## Al2Te2BrI (P1)
HSE06+D3 results
volume: 38 Å³ per atom

## CaIrInGa2Al (Pmma)
r2SCAN+SOC results
volume: 19 Å³ per atom

## Ni1 O6 Ta2 (P42/mnm, No. 136)
r2SCAN+rVV10 results
volume: 11 Å³ per atom
experimental value: volume 11.33 Å³/atom (diffraction)

## TiNbCo2Cu (Pmc21)
DFT (PBEsol) results
volume: 13 Å³ per atom

## Au1 Nb4 (C2/m, No. 12)
PET-MAD-S 1.6 (machine-learned potential) results
volume: 18 Å³ per atom

## Mo3 Si2 V3 (R32, No. 155)
DFT (PBEsol) results
volume: 13 Å³ per atom

## Se1 Zn1 (R3m, No. 160)
PET-MAD-S 1.6 (machine-learned potential) results
volume: 23 Å³ per atom
experimental value: Se1 Zn1 (F-43m): volume 22.55 Å³/atom (diffraction)

## Bi1 Sb1 Sn1 Te4 (P2/m, No. 10)
rVV10 results
volume: 35 Å³ per atom

## Al2 Co3 Ga2 Ir1 (Pmmm, No. 47)
HSE06 hybrid DFT results
remark: doubtful
volume: 13 Å³ per atom

## Mg1 Rh2 Ta1 (I4/mmm, No. 139)
PET-OMAD-S (machine-learned potential) results
volume: 15 Å³ per atom

## Cu4 Ni1 (I4/m, No. 87)
DFT (PBEsol) results
volume: 11 Å³ per atom

## Mg3 S1 Te2 (Imm2, No. 44)
rMS-RPBEl results
volume: 31 Å³ per atom